DFT results

r2SCAN+rVV10 gives Cs2GeS4 (space group #12) a mean atomic volume of 31.7 Å³/atom. In the lab, it shows a volume of 32.09 Å³/atom (293 K, diffraction).
r²SCAN predicts that V3Os5Si (space group R-3) has a calculated E_gap of 0.00 eV.
PBE gives LiMoF6 (space group #225) a mean atomic volume of 15.4 Å³/atom.
r²SCAN predicts that NaCO3 (space group #14) (remark: the magnetic order is undecided) has a largest atom-resolved magnetic moment of 0.30 μB, a saturation magnetic polarisation Js of 0.19 T and an E(lowest non-FM order) − E(FM) of 0.0 meV per magnetic atom.
PBEsol+DMFT at 600 K with a fixed double counting gives Y6Ni16Si7 (space group #225) a percentage of magnetic-ion-derived states at the poorer edge of the DMFT gap Eg, reported as 0 if Eg is zero or set by a wide band of 0.0 %.
r²SCAN predicts that HgWO4 (space group I41/amd) has a net magnetization of 0.00 μB/atom.
r²SCAN predicts that TiNi6Si (space group #225) has a mass density of 8.17 g/cm^3, an energy of cohesion of 5.06 eV per atom and an electronic DOS g(EF) of 0.25 per eV per atom.
r²SCAN gives Zr2Co2In (space group #127) (no spin) a shear modulus of elasticity of 59 GPa and a modulus of elasticity of 156 GPa.